Calculated properties

compound	symmetry	system	measured	functional	remark	volume per atom [Å^3/atom]
tetragonal HfTe	P4/nmm	ε_biax = +2.4% in the (001) plane	-	HSE06+D3(BJ)	doubtful: it relaxed to a cell whose proportions differ from the given one's by over 8%	22.6
rutile-type CuF2	P42/mnm	-	CuF2 (P21/c): volume = 11.57 Å³/atom (diffraction)	PBEsol+U	-	11.2
Al5GaP5As	Pmm2	-	-	PBEsol	-	20.8
rhombohedral VPbO2	R-3m	-	-	PBEsol	-	14.2
rhombohedral CaRhH6	R-3m	-	-	PBEsol	-	8.1
orthorhombic BaSn3S4	Cmmm	-	-	PBEsol	-	25.8
hexagonal TiFeAs	P-62m	-	-	PET-OMat-S (machine-learned potential)	-	13.6
gamma-GaSe	R3m	-	GaSe (P63/mmc): volume = 24.13 Å³/atom (diffraction)	rev-vdW-DF2	-	24.9
trigonal Sn2As2Te5	P-3m1	ε_biax = -1.5% in the (0001) plane	-	rev-vdW-DF2	-	29.4
orthorhombic Co3Cu3Al2	Amm2	-	-	MACE-MPA-0 (machine-learned potential)	-	11.8
orthorhombic Sn2Pb5Si	Pmm2	-	-	r2SCAN	-	37.2
Mn3Sn	P63/mmc	at 6 GPa	-	PBEsol	-	12.8
rhombohedral IrCo2NiAl4	R-3m	-	-	HSE06	-	12.4
orthorhombic CaCoIn2	Cmcm	-	-	PBEsol	-	20.6
hcp Ni	P63/mmc	-	Ni (Fm-3m): volume = 10.94 Å³/atom (293 K, diffraction)	LDA	-	10.1
hexagonal CoAl3	P63/mmc	under uniaxial strain of +1.5% in the [0001] direction	-	r2SCAN	-	13.9
hexagonal WS2	P-6m2	P = 4.5 GPa	WS2 (R3m) at ambient pressure: volume = 17.74 Å³/atom (diffraction)	LDA+SOC	-	17.5
tetragonal CsPdC2N2Br	I4/mmm	-	-	LDA	doubtful: it relaxed to a cell whose proportions differ from the given one's by over 8%	23.0
LiCu3	Pm-3m	-	-	WC	-	11.3
LiTaPtZn	F-43m	-	-	HSE06	-	14.4
triclinic C20H10N2	P-1	P = 6 GPa	C20H10N2 (P-1) at ambient pressure: volume = 10.24 Å³/atom (100 K, diffraction)	HSE06+D3	doubtful: the cell isn't fully relaxed	8.2
orthorhombic BaMn3O4	Cmmm	-	-	PBEsol	-	14.5
orthorhombic Sc2TaNbO8	Pnc2	P = 4 GPa	-	r2SCAN	-	11.4
cubic SiSn	Pm-3m	-	-	r2SCAN	-	21.1
RuAsSe	P21	+2% biaxial strain in the (001) plane	-	r2SCAN-L	-	18.6
tetragonal Ti5WCo4	P4/mmm	P = 2.5 GPa	-	PET-OMat-S (machine-learned potential)	-	13.6
tetragonal Ta3Ni4	I4/mmm	ε_biax = +0.8% in the (110) plane	-	EAM (force field)	doubtful: it relaxed to a cell whose proportions differ from the given one's by over 8%	13.7
orthorhombic CaZn	Pnma	-	-	HSE06	-	27.5
orthorhombic Ag2Al	Pmmn	-	-	PBEsol	-	16.3
hexagonal Hf2N2Se	P63/mmc	-	-	PBEsol	-	14.7
cubic SiCl4	I-43m	-	-	r2SCAN+D3(BJ)	-	32.9
hexagonal Lu	P63/mmc	-	volume = 29.50 Å³/atom (diffraction)	PBEsol	-	27.5